Computed values

## Ti<sub>8</sub>O<sub>2</sub>N<sub>3</sub> (C2/m)
DFT (r2SCAN) results
magnetization M: 0.00 Bohr magnetons per atom

## Sn<sub>3</sub>Ga<sub>5</sub>In<sub>7</sub>Zr<sub>5</sub>(051) (F222)
DFT (r2SCAN) results
specific surface energy: 1.01 J/m²

## AlB2-type Ni<sub>2</sub>Th
DFT (r2SCAN) results
magnetization M: 0.00 Bohr magnetons per atom

## W<sub>7</sub>Ta(211) (Im-3m)
DFT (r2SCAN) results
specific surface energy: 3.71 J/m²

## Rb<sub>2</sub>GeCl<sub>4</sub>(001) (P2<sub>1</sub>2<sub>1</sub>2)
r2SCAN+rVV10 results
specific surface energy: 0.21 J/m²

## Hf2GeSi3 (Pmmn), compare: mixture
LDA against the same mixture results
LDA energy relative to the mixture of competing phases: -38 meV atom⁻¹

## Li3AlTe3 (Cmc21)
r2SCAN+rVV10 results
average volume per atom: 26.8 Å³/atom

## ThLa<sub>3</sub>O<sub>5</sub>N (P2<sub>1</sub>/m)
DFT (r2SCAN) results
magnetization M: 0.00 Bohr magnetons per atom

## Fe3Co2Si5 (P212121)
DFT (r2SCAN) results
largest site-resolved magnetic moment: 1.18 μ_B
μ_0M_s: 0.35 T
absolute spin polarisation at the Fermi level: 39 %
energy advantage of parallel spin alignment over the best alternative arrangement: 5 meV per magnetic atom
observed: Co0.4Fe0.6Si (alloy, P213): saturation moment per atom = 0.105 μB

## Cs2Rh2PtGe3 (Cmcm), (010) surface
DFT-PBEsol results
specific surface energy: 0.13 J/m²

## Rh<sub>2</sub>Te<sub>3</sub>O<sub>9</sub> (Pnma)
DFT (r2SCAN) results
elastic shear modulus: 37 GPa
E-modulus: 89 GPa

## AlMg<sub>15</sub>Te<sub>16</sub> (C2/m)
DFT (r2SCAN) results
bulk modulus B<sub>0</sub>: 31 GPa

## PdScLu (Pnma)
DFT (r2SCAN) results
average volume per atom: 21.9 Å³/atom

## Sn<sub>6</sub>Ni<sub>7</sub>Zr<sub>6</sub>(111) (C222)
DFT (r2SCAN) results
specific surface energy: 1.90 J/m²

## pyrite-type rhodium(IV) oxide
DFT (r2SCAN) results
largest site-resolved magnetic moment: 0.34 μ_B
μ_0M_s: 0.33 T
absolute spin polarisation at the Fermi level: 30 %
energy advantage of parallel spin alignment over the best alternative arrangement: 30 meV per magnetic atom

## Na<sub>3</sub>K<sub>3</sub>Ge<sub>4</sub>O(21-30) (P6<sub>3</sub>mc)
DFT (r2SCAN) results
remark: perhaps lowered by a distortion
specific surface energy: 0.31 J/m²

## wulfenite (lead molybdenum oxide) (I4<sub>1</sub>/a)
r2SCAN+U results
density: 6.79 g/cm^3
decomposition energy (negative if stable): -85 meV atom⁻¹
observed: density = 6.8 g/cm³ (wulfenite, specific gravity)

## AlGaNaF<sub>7</sub> (Cmcm), non-spin-polarized
r2SCAN+rVV10 results
average volume per atom: 10.1 Å³/atom

## AlOsRu<sub>6</sub>Ti<sub>6</sub>(100) (C2/m)
DFT (r2SCAN) results
specific surface energy: 3.08 J/m²

## Ca2Mg2Zn4As2Te3Se2 (R3m)
r2SCAN+rVV10 results
density: 4.97 g/cm^3
decomposition energy (negative if stable): 110 meV atom⁻¹
cohesive energy per atom: 3.21 eV atom⁻¹

## W<sub>3</sub>TaNaS<sub>8</sub> (P6<sub>3</sub>/mmc), face: (0 0 1)
DFT (r2SCAN) results
weighted surface energy γ̄ (Wulff shape): 0.46 J/m²
Wulff area fraction of the main facet family: 70 %
flatness of the Wulff construction: 5.06
elongation of the Wulff shape: 1
formation energy of a 5 nm nanoparticle: -0.969 eV atom⁻¹
{0001} Wulff area fraction: 70 %

## Nb<sub>3</sub>Si<sub>2</sub>Se<sub>6</sub>F<sub>6</sub> (P321)
optB86b-vdW results
ΔH<sub>f</sub>: -1.80 eV atom⁻¹

## Pd<sub>16</sub>SiBi<sub>7</sub> (I4/mmm)
DFT (r2SCAN) results
remark: with spin-orbit coupling
decomposition energy (negative if stable): 84 meV atom⁻¹

## ZrScTe<sub>4</sub>(100) (P2/m)
DFT (r2SCAN) results
specific surface energy: 0.07 J/m²